First-principles data

Ti₂CN (P4/mmm) was studied in PBE, where its cell parameter a equals 3.032 Å and its unit-cell parameter c equals 4.286 Å.
The (110) surface of GaAlAs2 (Pmn21) (3.6 Å film) was studied in HSE06@PBE, where its calculated band gap equals 0.7 eV.
Within PBEsol+D3, a nanosheet of beta-indium(II) selenide (P6₃/mmc) (3L) is found to have a cleavage energy of 0.4 J/m².
the (101̄1) Ag₄Al surface (R3̄m) (7.5 Å thin film) was studied in PBEsol, where its electron work function equals 4.3 eV.
A nanosheet of Ge₄NF₄Cl (Cm) (2L) was studied in rVV10, where its cleavage energy equals 0.4 J/m².
A film with its surfaces parallel to the (110) planes of PdNi₃ (~8 Å slab cut parallel to {111} of the cubic parent structure, with Au occupying the outermost Pd sites) was studied in PBEsol, where its electron work function equals 5.3 eV.
Hg₂ZnS₂Se (P3m1) was studied in HSE06, where its calculated minimum vertical band gap equals 0.444 eV.
The (100) surface of Ga2AlPAs2 (I-4m2) (7.9 Å film) was studied in HSE06@PBE, where its calculated band gap equals 1.8 eV.
Within r2SCAN, the (001) AgCuSn surface (I4/mmm) (12.8 Å thin film) (remark: doubtful) is found to have a density of states within about 0.2 eV of the Fermi energy of 0.308 states/eV per atom.
Within PBE, a neutral vacant Mg site (site 2 of 3) in Mg₃Zn₄O₇ (R3m) (simulation box of 42 atoms) (remark: doubtful: the moment doesn't fit the electron count, so bands are partly filled on this k-mesh) is found to have a net spin magnetic moment per cell of 1.809 Bohr magnetons and a largest atomic spin magnetic moment of 0.368 Bohr magnetons.
ordered GaTe₀.₅Se₀.₅ (Cm) was studied in HSE06@PBE, where its calculated minimum vertical band gap equals 1.273 eV. Experiment gives GaTe0.5Se0.5 (alloy, monoclinic, C2/m) a band gap of 1.8 eV (nanostructure, photoluminescence).
Within rVV10, Ta substituting for Mo (next to 6 S) in Mo₃CrS₄Se₄ (P3m1) (1/9 substitution) is found to have a cell parameter a of 3.275 Å, a unit-cell parameter c of 25.23 Å, an average bond length at the dopant site (6 nearest neighbors) of 2.476 Å and a ΔV_atom/V_atom of 0.338 %.
A neutral vacant Ge site (site 4 of 5) in ordered Sn₀.₁₂₅Ge₀.₆₂₅Si₀.₂₅ (P3m1) (simulation box of 32 atoms) was studied in PBE, where its mean outward NN displacement Δr around the defect equals -0.296 Å and its largest atomic shift in the host crystal equals 0.357 Å.
Within r²SCAN+rVV10, HfPt2Se2S3Te (Cm) is found to have a calculated band gap of 0.0 eV.
Within TASK, S substituting for N (site 5 of 6) in InGaAl₄N₆ (Cm) (16.7% S substitution) (remark: doubtful: the moment doesn't fit the electron count, so bands are partly filled on this k-mesh) is found to have a net spin magnetic moment per cell of 0.837 Bohr magnetons and a largest atomic spin magnetic moment of 0.100 Bohr magnetons.
A neutral Cu antisite on the Sn site in kesterite-type copper zinc tin selenide (32 atoms per supercell, pure elements as reference) was studied in PET-MAD-S 1.6 (machine-learned potential), where its ΔEf equals 1.2 eV.